Within DFT-LDA, Ca1 N1 O2 Sb1 (space group No. 140) is found to have a calculated band gap of 0.00 eV.
Within PBEsol+SOC, Bi1 N1 S2 U2 (space group No. 115) (remark: doubtful) is found to have a calculated band gap of 0.00 eV.
Within DFT-LDA, C4 Ga4 Si1 (space group No. 186) (+0.75% biaxial strain in the (0001) plane) is found to have a calculated band gap of 0.76 eV.
Experiment gives Pd1 Se2 (layered pentagonal, Pbca) a band gap of 0.5 eV (optical transmission and reflection). Within r2SCAN-L, Pd1 Se2 (space group No. 58) is found to have a calculated band gap of 0.00 eV.
Within HSE, Cd4 Mg2 S1 Se4 Te1 (space group No. 8) is found to have a calculated band gap of 2.01 eV.
O12 Sc6 W1 (space group No. 148) was studied in MS0, where its calculated band gap equals 3.60 eV.
Within HSE, La2 Ni1 Pd1 Pt8 (space group No. 194) is found to have a calculated band gap of 0.00 eV.
Zr2HfRh3 (space group Immm) was studied in BEEF-vdW, where its calculated band gap equals 0.00 eV.
In experiments on Si (diamond, Fd-3m), the band gap is 1.11 eV (298 K). Si (space group No. 221) was studied in r2SCAN+rVV10, where its calculated band gap equals 0.00 eV.
RbCrSnSe4 (space group P1) (P1 order with 67% unlike pairs) was studied in PBE0, where its calculated band gap equals 1.67 eV.
Within GGA-PBEsol, Cd4 Mg2 S3 Se2 Te1 (space group No. 8) (+1.8% shear strain between [100] and [010]) is found to have a calculated band gap of 0.80 eV.
C3 P1 Sc4 (space group No. 166) was studied in r2SCAN+SOC, where its calculated band gap equals 0.00 eV.